## Co7Ni2Cu (P3m1)
PBEsol+SOC results
electronic DOS in a window of about ±0.4 eV centered on the Fermi energy: 0.978 states/eV per atom
largest local spin magnetic moment μ_spin: 1.645 μB
maximum absolute m_orb over all atomic sites: 0.075 μB

## rock-salt neptunium monosulfide
LDA results
electronic DOS in a window of about ±0.4 eV centered on the Fermi energy: 2.967 states/eV per atom
degree of spin polarisation around EF: 77.95 %
largest local spin magnetic moment μ_spin: 3.239 μB
experiment: ordered moment = 0.9 μB (for Np)

## Sc4As3S (Cmmm), neutral Vac_S, 32-atom simulation cell
r2SCAN+SOC results
electronic DOS in a window of about ±0.4 eV centered on the Fermi energy: 0.282 states/eV per atom

## HfNb2P (Cmcm)
HSE06 results
electronic DOS in a window of about ±0.4 eV centered on the Fermi energy: 0.334 states/eV per atom

## Co2AuCu3Sn6 (P312)
r2SCAN results
electronic DOS in a window of about ±0.4 eV centered on the Fermi energy: 0.485 states/eV per atom

## Ti2NbSn (P4/mmm), neutral Vac_Nb, 32-atom simulation cell
r2SCAN+SOC results
electronic DOS in a window of about ±0.4 eV centered on the Fermi energy: 0.833 states/eV per atom

## 4Hb-tantalum diselenide, Na_Ta (site 2 of 2), dopant: Na, 25%
vdW-DF3-opt1 results
electronic DOS in a window of about ±0.4 eV centered on the Fermi energy: 0.597 states/eV per atom

## CaZrFe4Si4 (P4/mmm), neutral Si vacancy (4-fold site), 40-atom cell
HSE06 results
electronic DOS in a window of about ±0.4 eV centered on the Fermi energy: 0.308 states/eV per atom
degree of spin polarisation around EF: -20.55 %
largest local spin magnetic moment μ_spin: 2.771 μB

## Sc6AlSn (P4/mmm)
r2SCAN results
electronic DOS in a window of about ±0.4 eV centered on the Fermi energy: 1.432 states/eV per atom

## NbWV2S8 (Imm2), P_S (site 2 of 4), 1 of 16 replaced
LDA results
electronic DOS in a window of about ±0.4 eV centered on the Fermi energy: 0.478 states/eV per atom
M_tot per cell: 0.006 μB
largest local spin magnetic moment μ_spin: 0.001 μB

## La9AlSn2 (P4/mmm)
HSE06 results
electronic DOS in a window of about ±0.4 eV centered on the Fermi energy: 0.990 states/eV per atom

## Ta3W5C3N5 (Pm)
PBEsol results
electronic DOS in a window of about ±0.4 eV centered on the Fermi energy: 0.454 states/eV per atom

## Y2Ni3MnGe4 (C222), Pt_Ni (4-fold site), 1 of 9 replaced
PBEsol results
remark: not the ground state
electronic DOS in a window of about ±0.4 eV centered on the Fermi energy: 0.534 states/eV per atom
degree of spin polarisation around EF: -1.74 %
M_tot per cell: 7.458 μB
largest local spin magnetic moment μ_spin: 2.660 μB

## Zr2PdNiGe4 (Pm), In substituting for Ge (next to 3 Ge, 2 Ni, 2 Pd and 2 Zr), 1 in 16
PBEsol results
electronic DOS in a window of about ±0.4 eV centered on the Fermi energy: 0.350 states/eV per atom

## Ru2B3 (P63/mmc), Pd_Ru, dopant: Pd, 3.57%
r2SCAN+rVV10 results
electronic DOS in a window of about ±0.4 eV centered on the Fermi energy: 0.211 states/eV per atom

## ZrNi2Si2 (I4/mmm), Co_Si, 1 of 10 replaced
BEEF-vdW results
electronic DOS in a window of about ±0.4 eV centered on the Fermi energy: 0.688 states/eV per atom

## Sc3ZnGa2 (P-3m1), Sn_Ga (site 2 of 3), 1 of 12 replaced
LDA results
electronic DOS in a window of about ±0.4 eV centered on the Fermi energy: 0.596 states/eV per atom

## SrAu2AgZn2 (P-3m1)
HISS results
remark: doubtful
electronic DOS in a window of about ±0.4 eV centered on the Fermi energy: 0.346 states/eV per atom

## Mo2Ga2C (P63/mmc), Al substituting for Mo, 25% Al
SOGGA results
electronic DOS in a window of about ±0.4 eV centered on the Fermi energy: 0.398 states/eV per atom

## Ba2Ti2O5 (P4/mmm)
HSEsol results
electronic DOS in a window of about ±0.4 eV centered on the Fermi energy: 0.284 states/eV per atom

## CrTi3C2N2 (P4mm), neutral Vac_Cr, 32-atom simulation cell
r2SCAN+rVV10 results
electronic DOS in a window of about ±0.4 eV centered on the Fermi energy: 0.186 states/eV per atom
degree of spin polarisation around EF: -17.82 %
M_tot per cell: 2.573 μB
largest local spin magnetic moment μ_spin: 2.246 μB

## ZrTaSi (P-62m)
r2SCAN results
electronic DOS in a window of about ±0.4 eV centered on the Fermi energy: 0.749 states/eV per atom

## Y8AuGe5 (I-4), Ga_Ge (site 1 of 2), 1 of 10 replaced
rev-vdW-DF2 results
electronic DOS in a window of about ±0.4 eV centered on the Fermi energy: 0.648 states/eV per atom

## Ru5Rh (C2/m)
HSE06 results
electronic DOS in a window of about ±0.4 eV centered on the Fermi energy: 0.699 states/eV per atom